Calculated properties

With hybrid DFT (HSE06), we obtain for Ta2WTi2C5 (space group P3m1) (remark: doubtful: it includes the strain energy of another functional's geometry) an enthalpy of formation of -0.24 eV atom⁻¹. Calculations on Au$_{2}$ZnSnSeTe$_{3}$ (space group Cm) with DFT (r2SCAN) yield an enthalpy of formation of -0.20 eV atom⁻¹. Calculations on ordered In$_{0.5}$Ga$_{0.5}$Se$_{0.75}$Te$_{0.25}$ (space group Cm) (+1% biaxial strain in the (100) plane) with HSE06+D3(BJ) (remark: without LO-TO splitting) yield a top zone-centre optical mode of 291 cm-1. Calculations on MoAs (space group P$\bar{6}$m2) with hybrid DFT (HSE06) yield a D(E) averaged from about 0.2 eV below to about 0.2 eV above E$_{F}$ of 0.284 states/eV per atom and an average band velocity magnitude at E$_{F}$ of 8.102 10⁵ m/s. With PET-OMAD-S (machine-learned potential), we obtain for AuPd$_{2}$Zn (space group I4/mmm) a modulus of rigidity (Hill average) of 43.17 GPa, a Hill Young's modulus E$_{H}$ of 119.3 GPa, a stiffness matrix element C11 of 203.2 GPa, a stiffness matrix element C12 of 134.3 GPa, a stiffness matrix element C13 of 160.5 GPa and a stiffness matrix element C33 of 201.5 GPa. With PET-OMat-S (machine-learned potential), we obtain for Zr$_{3}$IrCoNiAl$_{3}$ (space group P$\bar{6}$) a lowest q = 0 optical phonon frequency ν$_{opt}$ (minus sign if imaginary) of 122.8 cm-1. With r2SCAN+D3(BJ)-ATM, we obtain for CaI2 (space group P-62m) a mean atomic volume of 34.4 Å³ per atom. Calculations on Sr$_{2}$CuAl (space group R3m) with DFT (PBEsol) (remark: doubtful) yield an average band velocity magnitude at E$_{F}$ of 2.874 10⁵ m/s. Calculations on ordered Mg$_{0.5}$Zn$_{0.5}$O (space group P3m1) (-1% biaxial strain in the (0001) plane) with rigid-ion Morse (force field) yield a strain energy per atom of 1.210 meV/atom and a mean biaxial stress (tension positive) of -1.671 GPa. Calculations on ZnV$_{2}$O$_{6}$ (space group C2) (+0.75% biaxial strain in the (100) plane) with B3LYP yield a calculated band-gap energy of 4.37 eV. Experimentally, unstrained ZnV2O6 (C2/m) has a band gap of 2.09 eV (powder, diffuse reflectance). Calculations on Fr$_{2}$AgAuS$_{2}$ (space group C2/m) with DFT (r2SCAN) yield a ⟨ε$_{∞}$⟩ of 4.073 and a mean long-wavelength refractive index of 2.018. With PET-OMAD-S (machine-learned potential), we obtain for BaSi$_{2}$ (space group C2/m) a mean atomic volume of 24.5 Å³ per atom. As measured, BaSi2 (P-3m1) has a volume of 25.20 Å³/atom (diffraction). With DFT (r2SCAN), we obtain for ordered In$_{0.25}$Al$_{0.75}$P$_{0.5}$Sb$_{0.25}$As$_{0.25}$ (space group Amm2) (at 1.5 GPa) a mean atomic volume of 23.9 Å³ per atom. With optB86b-vdW, we obtain for Cu3PSe4 (space group P-43m) a D(E) averaged from about 0.2 eV below to about 0.2 eV above E$_{F}$ of 0.363 states/eV per atom. Calculations on ordered Cd$_{0.8}$Hg$_{0.2}$Te (space group R3m) with DFT-LDA yield a mean atomic volume of 32.6 Å³ per atom. Calculations on Sc$_{2}$Cd (space group P6$_{3}$/mmc) with vdW-DF-cx (remark: without LO-TO splitting) yield a top zone-centre optical mode of 258 cm-1.